Computed values

[DFT-PBEsol] NiPtFeMn [#47], P = 1.5 GPa: lattice parameter a = 3.634 Å, b = 3.656 Å, lattice constant c = 3.686 Å, D_calc = 12.36 g/cm3, avg. NN distance rNN = 2.577 Å, shortest Pt–X distance (X in the first shell) = 2.577 Å
[DFT-r2SCAN] MgHgMn2Te4 [R3m] (remark: not the ground state): V/N = 33 A^3/atom
[DFT-PBEsol] Ru₅Ti₃ [#123]: V/N = 14 A^3/atom
[LDA (VWN)] CuAu-type PtNi: net magnetic moment μ = 0.4 μ_B/atom; vs experiment: Ni0.5Pt0.5 (alloy, Fm-3m): saturation moment per atom = 0.22 μB (average moment per atom)
[PET-OMat-S (machine-learned potential)] CoIr₂Cr [#59] (remark: without LO-TO splitting): highest optical phonon frequency at Γ = 298 1/cm
[rVV10] C₁₈Br₆ [#43], P = 3 GPa (remark: without LO-TO splitting): highest optical phonon frequency at Γ = 2165 1/cm
[DFT-r2SCAN] La2Pt [Pnma]: V/N = 29 A^3/atom
[PET-OMat-S (machine-learned potential)] Ag₂CoSc₃ [#123], biaxially strained by +2.25% in the (001) plane, cell otherwise fixed: E_strain = 10.48 meV per atom, mean in-plane stress σ∥ (positive = tensile) = 3.840 GPa